| Compound | Symmetry | System | Theory | Remark | ΔHf [eV atom⁻¹] | expt. |
|---|---|---|---|---|---|---|
| HgO4S | Pmn21 | free-standing 2D crystal, 1 layer | r2SCAN+rVV10 | - | -1.08 | - |
| NbO8TaV2 | Immm | - | DFT-PBE | - | -2.55 | - |
| LaNbO8Si2 | I-4m2 | - | DFT-r2SCAN | - | -3.07 | - |
| O6SnSr2Zr | C2/m | - | optB86b-vdW | doubtful: it includes the strain energy of another functional's geometry | -3.04 | - |
| cubic K2SiF6 | Fm-3m | - | DFT-r2SCAN | - | -3.42 | formation enthalpy = -2956 kJ/mol (298 K) |
| CdCl2 | R-3m | - | DFT-r2SCAN | doubtful: it includes the strain energy of another functional's geometry | -1.37 | formation enthalpy = -391 kJ/mol (298 K, thermochemical tables) |
| HfO4Si | P21/m | - | DFT-PBEsol | - | -3.13 | HfO4Si (I41/amd): formation enthalpy = -2050 kJ/mol (powder, 298 K, drop solution calorimetry) |
| rock-salt AgCl | Fm-3m | - | DFT-r2SCAN | - | -0.62 | formation enthalpy = -30.15 kcal/mol (298 K) |
| Cl4MgNa2 | Pbam | - | SevenNet-l3i5 (machine-learned potential) | - | -1.86 | - |
| CHf3N2 | Immm | - | PET-OMat-S (machine-learned potential) | - | -1.59 | - |
| Ga4O8Sn | C2/m | - | DFT-PBEsol | - | -1.92 | - |
| GeLa4Li4Si5 | Cm | - | PET-MAD-S 1.6 (machine-learned potential) | - | -0.70 | - |
| In2Te5 | I4/m | - | DFT-PBEsol | - | -0.20 | In2Te5 (phase not stated): formation enthalpy = -191.7 kJ/mol |
| CrF6Rb2 | Fm-3m | - | DFT-PBEsol | - | -2.75 | - |
| Ge3C | P-6m2 | - | DFT-PBE | doubtful: it includes the strain energy of another functional's geometry | 0.60 | - |
| Al3As2GaN2 | Fmm2 | - | DFT-PBEsol | - | -0.50 | - |
| Na3Sn | I4/mmm | - | PET-OMAD-S (machine-learned potential) | - | -0.14 | - |
| NbWTe4 | Pmn21 | - | PBE+D3(BJ) | - | -0.27 | - |
| InGaAl2O6 | Cm | - | DFT-PBE | - | -2.28 | - |
| Ba6O2PbSn | P4/mmm | - | DFT (LDA) | - | -1.56 | - |
| CaHfO6SrZr | I-4 | - | MACE-MPA-0 (machine-learned potential) | - | -3.45 | - |
| CaN2SrZn | Cmcm | - | DFT-PBEsol | - | -0.71 | - |
| InP4Y3 | Pm-3m | - | DFT-PBEsol | - | -1.20 | - |
| GaS | R-3m | free-standing 2D crystal, 1 layer | SevenNet-l3i5+D3(BJ) (machine-learned potential) | - | -0.68 | - |